Computed values

Q: What does PBE give for Ca2CuNiO6 (space group P4/mmm) (remark: doubtful)?
A: The maximum spin magnetic moment on a single atom is 0.262 μB.

Q: What does r²SCAN give for CdNiCr$_{3}$O$_{8}$ (space group R$\bar{3}$m)?
A: The maximum spin magnetic moment on a single atom is 2.370 μB.

Q: What does PBEsol give for Li$_{2}$MnN$_{2}$ (space group P$\bar{3}$m1)?
A: The maximum spin magnetic moment on a single atom is 2.490 μB.

Task: estimate the PBE result for Li$_{2}$MnV$_{3}$O$_{8}$ (space group R3m) (on the lattice of Li2MnNb3O8).
Answer: maximum spin magnetic moment on a single atom 4.603 μB

Task: estimate the PBE+U result for gadolinium oxide fluoride (space group Fddd).
Answer: maximum spin magnetic moment on a single atom 6.840 μB

Q: What does PBE+U give for RbCrAsO$_{4}$ (space group P$\bar{1}$)?
A: The maximum spin magnetic moment on a single atom is 3.750 μB.

Q: What does PBEsol give for diaboleite (H$_{4}$Pb$_{2}$CuO$_{4}$Cl$_{2}$) (+2% biaxial strain in the (001) plane)?
A: The maximum spin magnetic moment on a single atom is 0.607 μB, the elastic strain energy is 2.963 meV atom⁻¹ and the mean in-plane normal stress in the tension-positive convention is 1.827 GPa.

Task: estimate the AM05 result for silver chromium disulfide (space group C2/m).
Answer: maximum spin magnetic moment on a single atom 2.513 μB
Experimentally, AgCrS2 (R3m) has an ordered moment of 2.66 μB (for Cr, 1.5 K, neutron powder diffraction).

Task: estimate the PBE+U result for Ba$_{2}$GdBiO$_{6}$ (space group Fm$\bar{3}$m).
Answer: maximum spin magnetic moment on a single atom 6.830 μB

Q: What does PBEsol give for InCrV$_{2}$O$_{8}$ (space group C2/m) (-3% biaxial strain in the (001) plane, other dimensions held)?
A: The maximum spin magnetic moment on a single atom is 2.607 μB, the elastic strain energy is 18.61 meV atom⁻¹ and the mean in-plane normal stress in the tension-positive convention is -7.792 GPa.

Task: estimate the PBE result for spinel MnRh$_{2}$O$_{4}$.
Answer: maximum spin magnetic moment on a single atom 3.780 μB

Task: estimate the LDA result for cubic cobaltosic oxide.
Answer: maximum spin magnetic moment on a single atom 2.072 μB
Experiment gives it an ordered moment of 3.26 μB (spinel, for Co, 4.2 K, Co2+ on tetrahedral A sites).

Q: What does PBE+U give for AgCrVO$_{4}$ (space group Cmcm)?
A: The maximum spin magnetic moment on a single atom is 3.670 μB.

Task: estimate the PBE+U result for cubic perovskite RbMnF3 (space group Pm-3m) (on the lattice of KMnF3).
Answer: maximum spin magnetic moment on a single atom 4.684 μB

Task: estimate the PBEsol result for Sr$_{4}$RuIrO$_{8}$ (space group C2/m) (-3% biaxial strain in the (010) plane, other dimensions held) (remark: doubtful).
Answer: maximum spin magnetic moment on a single atom 0.104 μB and elastic strain energy 28.40 meV atom⁻¹

Task: estimate the PBE result for CuZr (space group Pm$\bar{3}$m) (remark: doubtful).
Answer: maximum spin magnetic moment on a single atom 0.110 μB